First-principles data

crystal, symmetry, method, V/N [Å³/atom], measured
AsBaPt, "P-6m2, No. 187", r²SCAN, 26.1, -
NaSrBO3, Pnma, HSE, 12.2, -
B2Mo3, "Cmmm, No. 65", GGA-PBEsol, 11.2, -
β-MgMoO4, -, r2SCAN+rVV10, 13.2, "volume = 13.23 Å³/atom (293 K, diffraction)"
Ag2Mg7Na5Sb7, "Pm, No. 6", r²SCAN, 25.7, -
MgHF, Cmmm, HSE, 10.6, -
P2S4Zn, "Cc, No. 9", r²SCAN, 22.8, -
BaGe3Sn, "I4mm, No. 107", r²SCAN, 25.9, -
Ba2FGa2H9, "R3, No. 146", GGA-PBE, 13.7, -
KPt2P2, I4/mmm, r²SCAN, 21.8, -
Co3Ge4, "I4_122, No. 98", r²SCAN, 13.8, -
ZrB, Cmcm, r²SCAN, 13.6, -